Simulation summary

orthorhombic Cs2PbO3 in Cmcm, No. 63, neutral V_O (3-fold site), 36-atom cell, from the pure elements / LDA (remark: doubtful: it includes the strain energy of another functional's geometry) / formation energy 1.51 eV
Bi8TeSe3 in P3m1, Sb substituting for Bi (site 6 of 8), 1 in 32 / LDA (remark: doubtful: it includes the strain energy of another functional's geometry) / ΔE_sub -0.04 eV
MoSSe, 2D slab / revPBE (remark: doubtful) / CBM depth below vacuum 4.15 eV
tetragonal Li3BN2 in I4_1/amd, No. 141 / PBEsol / ΔH_f -0.90 eV per atom [observed: Li3BN2 (P42/mnm): formation enthalpy -534.5 kJ/mol (high-temperature oxide melt drop solution calorimetry)]
GeSiN2O in Cc, (010) surface, 8.5 Å film / PBE / surface formation energy 1.73 J m-2
monoclinic KLaAl8 in C2/m, No. 12 / PET-OMat-S (machine-learned potential) / ΔH_f -0.16 eV per atom
2H-WSSe in P63mc, sheet, 1 layer / PBE+D3(BJ) / cleaving energy 0.59 J m-2
Hf2ZrSe5Te, neutral Te_Se (site 3 of 5) in a sheet, 27-atom cell / PBE (remark: doubtful) / workfunction 4.92 eV